When Fe10 Si2 Y1 in #12 is calculated with r²SCAN, the incompressibility is 130 GPa. When Co1 Ge3 Pr1 in #107 is calculated with r²SCAN, the volumetric mass density is 7.58 g/cm³, the E_hull (compound itself excluded from the hull) is -18 meV per atom and the Fermi-level density of states is 0.34 per eV per atom. We ran HSEsol on As1 Ba2 Cl1 in #141 and found that its mean atomic volume is 35.2 Å3/atom. When B1 Pd5 in #14 is calculated with r²SCAN, the enthalpy of formation is -0.23 eV per atom. We ran r²SCAN on Al1 Cr1 Hf1 in #38 and found that its G-modulus is 82 GPa and its Young's modulus (Y) is 198 GPa. When C1 Fe4 Tb1 in #191 is calculated with r²SCAN, the G-modulus is 86 GPa and the Young's modulus (Y) is 218 GPa. When Mg2CdZnSe4 in I-42m is calculated with the Wannier-Mott model (on r2SCAN's masses and permittivity) (remark: by the Wannier-Mott model), the calculated Eb of the optical-gap exciton is 0.06 eV. We ran r²SCAN on Ba1 Ca2 O5 Rh1 in #71 and found that its G-modulus is 73 GPa and its Young's modulus (Y) is 185 GPa. When In3 Ir1 Sc4 in #123 is calculated with r2SCAN+rVV10, the volumetric mass density is 7.20 g/cm³, the E_hull (compound itself excluded from the hull) is 8 meV per atom, the cohesive energy is 4.73 eV per atom and the Fermi-level density of states is 0.43 per eV per atom. We ran r²SCAN on Ga3 Nb2 in #43 and found that its incompressibility is 157 GPa. When In1 Mg1 Sc1 in #194 is calculated with linear response in r2SCAN, the total EPC strength is 0.09. We ran r²SCAN on Ba2 Ir1 O3 in #71 and found that its highest magnetic moment on any atom is 0.31 μ_B, its saturation magnetic polarisation Js is 0.00 T, its absolute spin polarisation at the Fermi level is 0.00 % and its magnetic energy difference ΔE = E_other − EFM (lowest-energy other order) is -16 meV per magnetic atom. When Al1 Cu1 Se1 Te1 in #9 is calculated with Boltzmann equation in r2SCAN, the off-diagonal share of κ_lat at room temperature with the r2SCAN meta-GGA is 1.26 %, the highest-to-lowest directional ratio of lattice thermal conductivity κl at room temperature obtained by solving the BTE with r2SCAN force constants is 1.17, the minimum principal component of κph(300 K) from the BTE at the r²SCAN level is 6.19 W/m·K, the r2SCAN average phonon linewidth-to-frequency ratio at room temperature is 1.5 % and the average lattice thermal conductivity at room temperature from the Boltzmann transport equation with r2SCAN is 6.66 W/m·K. We ran Boltzmann equation in r2SCAN+rVV10 on S6 Sb3 Y1 in #11 and found that its wave-like tunneling fraction of the lattice thermal conductivity at room temperature from the Boltzmann transport equation with r2SCAN is 15.18 %, its average phonon linewidth-to-frequency ratio at room temperature from the Boltzmann transport equation with r2SCAN is 4.20 % and its average lattice thermal conductivity at room temperature from the Boltzmann transport equation with r2SCAN is 1.63 W/m·K. When wolframite-type manganese(II) molybdate in #13 is calculated with PBEsol+DMFT at 600 K with no U on the anions, the photon energy at α = 5 × 10⁴ cm⁻¹ for an insulator in DMFT is 2.1 eV, the α_DMFT(λ = 633 nm) is 2.4 per μm, the DMFT reflectance at 633 nm is 26 %, the paramagnetic band gap in the DMFT optical calculation is 1.8 eV and the solar-weighted absorptance of the 200-nm-thick insulator film from dynamical mean-field theory is 35 %. When Al3 Ba3 P5 in #167 is calculated with Boltzmann equation in r2SCAN+rVV10, the wave-like tunneling fraction of the lattice thermal conductivity at room temperature from the Boltzmann transport equation with r2SCAN is 15.62 %, the κL,max/κL,min (r2SCAN+vdW, 300 K) is 1.28, the lattice thermal conductivity along the least conductive direction at room temperature (dispersion-corrected r2SCAN) is 1.27 W/m·K, the mode-averaged phonon linewidth normalized by frequency at room temperature in r2SCAN with van der Waals corrections is 1.8 % and the average lattice thermal conductivity at room temperature from the Boltzmann transport equation with r2SCAN is 1.39 W/m·K. When ordered Rb0.5Na0.5TaO3 in #123 is calculated with r²SCAN, the net spin moment is 0.00 μB per atom. When the (10-13) surface of YCu2P2 in P-3m1 is calculated with r²SCAN, the γ_surf is 0.89 J m⁻². When the (11-1) surface of Sc4ZrO in C2/c is calculated with r²SCAN, the work function Φ is 3.16 eV. We ran r²SCAN on Al3 Ca1 Mg1 in #119 and found that its signed spin polarisation of the current (majority +, minority −) is 0.00 %, its ωp,min over all directions is 2.96 eV, its plasma frequency maximized over polarization directions is 4.94 eV, its ρλ product is 22.7 10⁻¹⁶ Ω m², its ρ0λ along the optimal transport axis is 18.1 10⁻¹⁶ Ω m² and its resistivity times electron mean free path along the axis where the product is largest is 45.9 10⁻¹⁶ Ω m². We ran AMSET without the carriers' screening of phonons (r2SCAN's bands fitted to HSE06's, without spin-orbit coupling) on Na3TeF in Pm-3m (temperature: 900, bands: hse06, carriers: holes, doping: 19) and found that its AMSET-calculated hole mobility μh at 900 K is 2 cm2/V·s, its hole mobility μh at 900 K along the second-highest-mobility axis (AMSET) is 2 cm2/V·s, its relative contribution of polar optical phonons to hole scattering in the pure crystal at 900 K is 96 %, its 1/τ_POP (holes, pure crystal, 900 K) is 1092.9 per ps, its AMSET-calculated mobility at 900 K for a hole concentration of 10¹⁹ cm⁻³ is 2 cm2/V·s and its electrical conductivity σ computed with AMSET for 10¹⁹ cm⁻³ hole doping at 900 K is 3 S/cm. We ran r²SCAN on Ba4Ta2O9 in P63/m and found that its mean atomic volume is 17.7 Å3/atom. In the lab, it shows a volume of 17.83 Å³/atom (diffraction). We ran Boltzmann equation in r2SCAN on dimagnesium silicide (Mg2Si) in #225 and found that its wave-like tunneling fraction of the lattice thermal conductivity at room temperature from the Boltzmann transport equation with r2SCAN is 1.04 %, its highest-to-lowest directional ratio of lattice thermal conductivity κl at room temperature obtained by solving the BTE with r2SCAN force constants is 1.00, its minimum principal component of κph(300 K) from the BTE at the r²SCAN level is 12.44 W/m·K, its average phonon linewidth-to-frequency ratio at room temperature from the Boltzmann transport equation with r2SCAN is 1.39 %, its average lattice thermal conductivity at room temperature from the Boltzmann transport equation with r2SCAN is 12.44 W/m·K and its isotropically averaged lattice contribution to the thermal conductivity for a crystallite size of 20 nm at room temperature (DFT, r2SCAN) is 5.32 W/m·K. Experiment gives it a thermal conductivity of 8 W/(m K). When ordered AgGa0.5Al0.5Se2 in #82 is calculated with r2SCAN's bands fitted to HSE06's (with spin-orbit coupling), the Eg of the adopted band structure in HSE06 with spin-orbit interaction is 1.81 eV.